DFT results

When CuSiSb2 (space group P4/mmm) is calculated with DFT-PBEsol, the average volume per atom is 19 Å³/atom.
When Zn2Si2S3Te3 (space group #12) is calculated with PET-OMAD-S (machine-learned potential) (remark: doubtful: it includes the strain energy of another functional's geometry), the formation energy from the elements is -0.2 eV atom⁻¹.
When Ca2Pb3Sn3 intermetallic (space group #115) (+0.75% biaxial strain in the (001) plane) is calculated with PET-OMAD-S (machine-learned potential), the energy difference ΔE with respect to the unstrained lattice is 0.494 meV/atom and the mean biaxial stress (tension positive) is 0.366 GPa.
We ran PET-OMAD-S (machine-learned potential) on MgSnSiGeN4 (space group #8) (+2% biaxial strain in the (001) plane, other dimensions held) and found that its energy difference ΔE with respect to the unstrained lattice is 8.584 meV/atom and its mean biaxial stress (tension positive) is 5.107 GPa.
When alpha-SnS is calculated with DFT-HSE06, the calculated band-gap energy is 1.4 eV. In experiments on it, the band gap is 1.01 eV (powder, diffuse reflectance spectroscopy).
We ran PET-OMAD-S (machine-learned potential) on Au4BN2Cl (space group #123) and found that its second-order elastic constant C11 is 133.3 GPa, its second-order elastic constant C12 is 116.2 GPa, its second-order elastic constant C13 is 97.55 GPa, its second-order elastic constant C33 is 162.2 GPa and its second-order elastic constant C44 is -6.00 GPa.
We ran DFT-PBEsol on AlFe2Si (space group Fm-3m) and found that its mean density of states in a window of roughly ±0.2 eV centred on EF is 0.767 states/eV per atom, its average Fermi velocity is 3.241 10⁵ m/s, its second-order elastic constant C12 is 160.4 GPa and its second-order elastic constant C44 is 154.0 GPa.
When the calcium thallium aluminum nitride CaTlAlN2 (space group #8) is calculated with DFT-PBE (remark: doubtful: it includes the strain energy of another functional's geometry), the formation energy from the elements is -0.4 eV atom⁻¹.
We ran SevenNet-0 (machine-learned potential) on Rb4GeS4 (space group #215) and found that its bulk modulus B is 10 GPa.
When HfZrGe2O8 (space group Pm) (on the lattice of HfZrTi2O8) is calculated with DFT-PBE, the mean nearest-neighbour distance is 1.895 Å and the mean distance d_avg of the 5 nearest atoms from the Ge site is 1.880 Å.
When Mo3ReS7Te (space group Cm) (+2.25% biaxial strain in the (100) plane, other dimensions held) is calculated with PBE+D3(BJ), the mean density of states in a window of roughly ±0.4 eV centred on EF is 0.256 states/eV per atom, the energy difference ΔE with respect to the unstrained lattice is 11.80 meV/atom and the mean biaxial stress (tension positive) is 4.505 GPa.
When Sb2S3 (space group R-3m) (-1.2% biaxial strain in the (0001) plane) is calculated with r2SCAN+D3(BJ), the average volume per atom is 24 Å³/atom. Experiment gives unstrained Sb2S3 (Pnma) a volume of 24.25 Å³/atom (diffraction).
We ran DFT (LDA) on B4N3P (space group #44) and found that its calculated Eg (direct) is 1.347 eV.
When Sn2SiS4 (space group #14) (+4.5% uniaxial strain along [010]) is calculated with DFT-r2SCAN, the directionally averaged hole effective mass (harmonic mean) is 2.151 m_e.
We ran MACE-MPA-0 (machine-learned potential) on the hafnium titanium nitride HfTiN2 (space group #12) (+2.4% biaxial strain in the (001) plane) and found that its energy difference ΔE with respect to the unstrained lattice is 17.85 meV/atom and its mean biaxial stress (tension positive) is 10.77 GPa.
We ran DFT (LDA) on Sc2Ge2Te5 (space group #164) (+0.5% biaxial strain in the (11-20) plane) (remark: doubtful) and found that its electron band mass is 0.45 m_e.
We ran DFT-PBEsol on IrCo3 (space group P-6m2) (+1% biaxial strain in the (0001) plane) and found that its unit-cell edge length a is 2.607 Å, its lattice parameter c is 7.990 Å, its volumetric mass density is 13.03 g/cc, its mean nearest-neighbour distance is 2.465 Å, its minimum first-shell distance around Co is 2.427 Å and its distance from cobalt to the furthest atom in its first coordination sphere is 2.607 Å.
When GeZrO4 (space group #115) is calculated with HSE06@PBE, the calculated band-gap energy is 2.3 eV.
When Na3Cl2I (space group P-3m1) (+1.6% biaxial strain in the (0001) plane) is calculated with GW (G0W0 from LDA), the calculated Eg (direct) is 5.120 eV.
We ran DFT-PBEsol on SnSi4Ge5 (space group #8) and found that its calculated band-gap energy is 0.2 eV.
We ran HSE06@PBE on Al2PAs (space group #156) (at 0.5 GPa) and found that its calculated Eg (direct) is 2.560 eV.
When the calcium lanthanum iron oxide CaLaFe2O6 (space group #225) is calculated with optB88-vdW, the net spin moment is 0.6 Bohr magnetons per atom.
We ran DFT-PBEsol on GePb3C3Sn (space group #6) (-2% biaxial strain in the (100) plane) and found that its mean density of states in a window of roughly ±0.2 eV centred on EF is 0.182 states/eV per atom, its energy difference ΔE with respect to the unstrained lattice is 8.999 meV/atom and its mean biaxial stress (tension positive) is -3.366 GPa.
When rock-salt NdSe is calculated with DFT-PBE, the mean density of states in a window of roughly ±0.2 eV centred on EF is 2.139 states/eV per atom, the average Fermi velocity is 1.116 10⁵ m/s, the spin polarization P close to the Fermi level is 87.46 % and the maximum local spin moment is 3.246 Bohr magnetons. Experiment gives it an ordered moment of 1.57 μB (cubic, for Nd, 4.2 K).